Within r2SCAN, the (01-18) face of BiKO3 in R-3c is found to have a γ_surf of 0.88 J/m2. The (316) face of W7N in I4/m was studied in r2SCAN, where its γ_surf equals 3.27 J/m2. HgGa2Si4Se2 in P63/mmc (carriers: electrons) was studied in HSE06, where its HSE06 conduction-band effective mass in the light-mass direction equals 0.30 m0, its HSE06 electron effective mass along the heaviest direction equals 0.93 m0, its assured conduction-band density of states effective mass at the HSE06 level equals 1.30 m0, its HSE06 Fermi surface complexity factor for electrons equals 7, its assured HSE06 conduction-band complexity factor equals 6.7 and its minimum same-k energy spacing from the lowest conduction band to the next near the conduction band minimum in HSE06 equals 0.00 eV. alumotantite (TaAlO4) was studied in HSE06, where its calculated electronic band gap equals 4.99 eV. The (110) face of AlTlGeSiO6 in I41/a was studied in r2SCAN, where its γ_surf equals 1.07 J/m2. The (01-18) surface of CsK8Br in R3m was studied in r2SCAN+rVV10, where its γ_surf equals 0.16 J/m2. TcCr2O6 in P42/mnm was studied in r2SCAN+U, where its largest site-resolved magnetic moment equals 2.31 μB, its saturation magnetisation μ_0M_s equals 0.90 T, its absolute value of the spin polarization at EF equals 100 % and its energy gain of the FM state over the most stable alternative spin configuration equals 16 meV per magnetic atom. Within r2SCAN+rVV10, CuScSe2 in P-3m1 is found to have a crystal density of 5.28 g/cm3 and a cohesive energy of the solid of 4.65 eV/atom. Experiment gives CuScSe2 (trigonal, P-3) a density of 5.39 g/cm³ (X-ray). ScVB2O6 in R-3 was studied in HSE06, where its calculated min. direct gap equals 3.55 eV. Within a fit to the RPA's screening (on r2SCAN's bands), wurtzite BeO in P63mc is found to have an inverse screening length of 1.54 Å⁻¹. The (010) face of AlMn2B2 MAB phase was studied in PBEsol, where its WF equals 4.13 eV. Within r2SCAN+rVV10, Pb3Ag in P4/mmm is found to have a net spin moment of 0.00 μB/atom. AlGaCu2O4 in R-3m was studied in r2SCAN, where its calculated electronic band gap equals 1.70 eV. Experiment gives CuAl0.5Ga0.5O2 (alloy, R-3m) a band gap of 2.84 eV (optical absorption). PdFeP6 in C2/m was studied in r2SCAN, where its net spin moment equals 0.00 μB/atom. Within r2SCAN, the (10-11) face of Ga2NaAs2 in R-3m is found to have a WF of 4.15 eV. Sc3Mg2N4 in R-3m was studied in r2SCAN, where its crystal density equals 3.47 g/cm3, its formation energy with respect to competing phases equals 60 meV per atom, its cohesive energy of the solid equals 5.50 eV/atom and its DOS at the Fermi level equals 0.07 per eV per atom.